Computed values

Task: estimate the HSEsol result for TaWV2S8 in Pmm2 (+2.4% biaxial strain in the (010) plane).
Answer: calculated band gap 0.00 eV

Task: estimate the HSE06 result for KIrTe2 in P63/mmc.
Answer: calculated band gap 1.43 eV

Q: What does HSE12s give for Cd3In4Mg4Zn in P-43m?
A: The calculated band gap is 0.00 eV.

Q: What does LAK give for AlAuLa in Imm2?
A: The calculated band gap is 0.00 eV.

Q: What does HSE06 give for Cu4InSn in F-43m?
A: The calculated band gap is 0.00 eV.

Q: What does HSE06 give for Cd4Co in I4/m?
A: The calculated band gap is 0.00 eV.

Task: estimate the LDA (VWN) result for hexagonal GeMn3 in P63/mmc (ε_[0001] = -1.5%, uniaxial).
Answer: calculated band gap 0.00 eV
Measurements on unstrained GeMn3 (phase not stated) find a band gap of 0 eV (a metal, no gap).

Task: estimate the DD-r2SCANH result for BiMgO3 in R3.
Answer: calculated band gap 2.54 eV

Q: What does HSE06 give for GeHfZr in P4/nmm?
A: The calculated band gap is 0.00 eV.

Q: What does r²SCAN give for Al2FeMn in P4/mmm ((100) biaxial strain, ε = -1%)?
A: The calculated band gap is 0.00 eV.

Q: What does r2SCAN+SOC give for NbNi3 in Pmmn ((010) biaxial strain, ε = +0.8%)?
A: The calculated band gap is 0.00 eV.

Task: estimate the HSE06 result for Nb2S6Sr in C2/m.
Answer: calculated band gap 1.73 eV

Q: What does r2SCANh give for Ac4N2Te3 in C2/m?
A: The calculated band gap is 1.64 eV.

Q: What does PBEsol give for As2Ba3Sb in P-62m (remark: doubtful: the gap is so narrow that the bands may be crossed or inverted)?
A: The calculated band gap is 0.14 eV.

Q: What does HSE12 give for RbSnH in P21/m?
A: The calculated band gap is 1.12 eV.

Task: estimate the r²SCAN result for MoC in Cmcm (at 8 GPa).
Answer: calculated band gap 0.00 eV
Measurements on MoC (NaCl type, Fm-3m) at ambient pressure find a band gap of 0 eV (a metal, no gap).

Task: estimate the HSE06 result for LiO8 in Cm (at 3 GPa) (remark: doubtful: it relaxed to a cell whose proportions differ from the given one's by over 8%).
Answer: calculated band gap 0.00 eV

Q: What does r2SCAN+SOC give for Pd3Pt4Si in I4/mmm (sheared by +2.25% between the [110] and [001] axes)?
A: The calculated band gap is 0.00 eV.

Task: estimate the PBEsol result for GaRe5 in Cmmm (at the lattice parameters of Mn5Ga).
Answer: calculated band gap 0.00 eV

Q: What does HISS give for CuNiSi2Ta in I-4m2?
A: The calculated band gap is 0.00 eV.

Q: What does HSE06 give for Al2GeN4Zn in Pm?
A: The calculated band gap is 2.99 eV.

Q: What does r2SCAN+rVV10 give for RuO2 in Pnnm (on the lattice of RuN2)?
A: The calculated band gap is 0.00 eV.
In the lab, unstrained RuO2 (P42/mnm) shows a band gap of 0 eV (a metal, no gap).

Q: What does HSE12 give for NbSi2V2 in P4/mbm?
A: The calculated band gap is 0.00 eV.

Task: estimate the HSEsol result for CdZn2S3 in P31m.
Answer: calculated band gap 2.66 eV

Q: What does HISS give for C3Ta2V4 in P3m1 (at the lattice parameters of Ta2Nb4C3)?
A: The calculated band gap is 0.00 eV.

Task: estimate the HSE06 result for 15R-SZn (ε_[1-100] = -1.5%, uniaxial).
Answer: calculated band gap 3.40 eV
As measured, unstrained SZn (phase not stated) has a band gap of 3.66 eV (300 K, direct).

Q: What does rSCAN give for CdZnS2 in Pmn21 (on the lattice of CdZnSe2)?
A: The calculated band gap is 1.51 eV.

Task: estimate the LDA result for HfO6SiSn2 in R3 ((0001) biaxial strain, ε = -3%).
Answer: calculated band gap 1.84 eV

Task: estimate the HSE06 result for InNTi2 in R-3m (at the lattice parameters of Hf2InN).
Answer: calculated band gap 0.00 eV
As measured, unstrained InNTi2 (Cr2AlC type, P63/mmc) has a band gap of 0 eV (a metal, no gap).

Task: estimate the SCAN+rVV10 result for W3MoSe2Te6 in P3m1.
Answer: calculated band gap 0.40 eV

Task: estimate the HSEsol+SOC result for Cl6CsFr2K3 in C2/m (at the lattice parameters of Fr2CsK3Br6).
Answer: calculated band gap 5.43 eV

Task: estimate the HISS result for AlBS4Zn in I-4.
Answer: calculated band gap 4.52 eV